- In₄ScAlN₆ in P3m1, #156: LDA volume 14 Å³ per atom
- MoSTe in R3m: r²SCAN+rVV10 volume 21 Å³ per atom
- Fe4N in P-43m: MACE-MPA-0 (machine-learned potential) volume 11 Å³ per atom [observed: volume = 10.89 Å³/atom (diffraction)]
- InSc₂N₃ in P-3m1, #164, biaxially strained by +0.8% in the (0001) plane: SevenNet-0 (machine-learned potential) volume 12 Å³ per atom
- WRe in Pm-3m, #221, under 16 GPa pressure: PBE volume 15 Å³ per atom
- MnCoSn₂ in P2/m, #10: PBEsol volume 17 Å³ per atom
- trigonal elemental selenium: PET-MAD-S 1.6 (machine-learned potential) volume 31 Å³ per atom [observed: volume = 26.10 Å³/atom (diffraction)]
- LaYTaNbO₈ in P2, #3, biaxially strained by -0.75% in the (001) plane: PBE volume 13 Å³ per atom